Crystal; Symmetry; Theory; Remark; Calculated band gap [eV]; expt.
Hf3Si; Cmcm; r²SCAN; -; 0.00; -
Be2PbGeAs4; I-4; r²SCAN; -; 0.11; -
YFeSbO6; C2; HSE; -; 2.24; -
CdGe2O5; P-1; HSE; -; 3.69; -
CdZn4Te5; I-4m2; HSE; -; 2.08; -
MgSnO3; Pnma; HSE; -; 4.06; MgSnO3 (phase not stated): optical gap 3.38 eV (film, direct allowed, spray-deposited from 1:1 Mg:Sn solution, annealed at 500 C, Tauc plot)
MgSnP2; I-42d; HSE; -; 2.11; -
Cu2MgIn2S5; C2; HSE; -; 1.56; -
SmMoO4Cl; C2/m; r²SCAN; 4f levels left out; 3.07; -
Cu3In2GaTe6; C2; HSE; -; 1.14; -
YVNi2Sn2; R3m; r²SCAN; -; 0.43; -
InGeTe3; R-3; r²SCAN; -; 0.89; -
SrZrGeO5; C2/c; HSE; -; 5.49; -
Ra4OF6; P4_2/nmc; HSE; -; 4.16; -
FeHfI6; P-31c; HSE; -; 2.81; -
Rb2TiTeO6; R3; DD-RSH-CAM with spin-orbit coupling; -; 5.96; -
BiAl2S4; P4/nnc; HSE06+D3; -; 3.35; -
InSe; Pnnm; r2SCAN+rVV10; -; 0.92; InSe (phase not stated): band gap 1.2 eV
Mg2Cd2Te3Se; C2; r2SCAN+rVV10; -; 1.96; -
BaTe2O6; Cmcm; r2SCANh; -; 3.34; -
Ca2Pt3O8; R-3m; HSE; -; 2.92; -
Y2MoO6; C2/c; HSE; -; 3.43; -
Ca2InOsO6; P21/c; HSE; -; 2.36; -
Cu2InAlTe4; I-42m; r2SCAN+rVV10; -; 0.63; -
SnS2; P4_2/mnm; HSE; -; 0.00; SnS2 (P-3m1): band gap 2.14 eV (300 K, optical absorption)
SrAg2Se2; P-3m1; HSE; -; 1.47; -
chalcopyrite LiGaSe2; -; HSE; -; 3.23; band gap 3.4 eV (powder, optical band gap)
LiCuCO3; Ibca; HSE; -; 4.31; -
Fe(SCN)2; C2/m; HSE; -; 2.98; band gap 3.2 eV (powder, diffuse reflectance)
BiSbS3; Pnma; HSE06+D3; -; 1.61; -
anatase TiO2; I41/amd; r²SCAN; -; 2.53; band gap 3.2 eV (anatase, bulk value)
Ag2MgSiTe4; I-4; DD-r2SCANH with spin-orbit coupling; -; 1.77; -